GGA-PBEsol run on CsCl-type PdCa (Pm-3m) finished: V/N = 20.9 Å3/atom
MACE-MPA-0 (machine-learned potential) run on Li1 P1 Sn1 (P4/nmm) finished: V/N = 22.6 Å3/atom
GGA-PBE run on Si3 Sn1 (P3m1) finished: V/N = 23.9 Å3/atom
MEAM (force field) run on L12 TiPd3 finished: V/N = 14.9 Å3/atom; vs experimental value: volume 13.94 Å³/atom (diffraction)
GGA-PBEsol run on Sn (Cmce) finished: V/N = 29.8 Å3/atom; vs experimental value: Sn (I41/amd): volume 27.05 Å³/atom (diffraction)
GGA-PBEsol run on 2H-SiC (P63mc), under 1.5 GPa pressure finished: V/N = 10.3 Å3/atom; vs experimental value: SiC (P63mc) at ambient pressure: volume 10.34 Å³/atom (diffraction)
r²SCAN run on Mo1 N2 V1 (Pmm2) finished: V/N = 9.3 Å3/atom
GGA-PBEsol run on CsNaI2 (P4/mmm) finished: V/N = 47.1 Å3/atom
LDA run on Li1 Ni2 Si1 (Fm-3m) finished: V/N = 9.9 Å3/atom
r²SCAN run on gamma-TiCu, under 6 GPa pressure finished: V/N = 13.6 Å3/atom; vs experimental value: TiCu (P4/nmm) at ambient pressure: volume 14.22 Å³/atom (diffraction)
PET-MAD-S 1.6 (machine-learned potential) run on CsCl-type CoAl finished: V/N = 11.2 Å3/atom
r²SCAN run on Mg1 O2 Zn1 (P-4m2), (100) in-plane biaxial strain of -1.6% finished: V/N = 11.6 Å3/atom
GGA-PBEsol run on α-Pt2Si, (001) in-plane biaxial strain of +0.5% finished: V/N = 15.4 Å3/atom; vs experimental value: unstrained Pt2Si (I4/mmm): volume 15.49 Å³/atom (diffraction)
PW91 run on zinc-blende ZnSe (F-43m) finished: V/N = 23.6 Å3/atom; vs experimental value: volume 22.76 Å³/atom (diffraction)
r²SCAN+D3(BJ) run on antifluorite K2S, under 4 GPa pressure finished: V/N = 28.6 Å3/atom; vs experimental value: K2S (Fm-3m) at ambient pressure: volume 33.65 Å³/atom (diffraction)
LAK run on rhombohedral perovskite KNbO3 finished: V/N = 13.4 Å3/atom; vs experimental value: KNbO3 (P4mm): volume 12.98 Å³/atom (diffraction)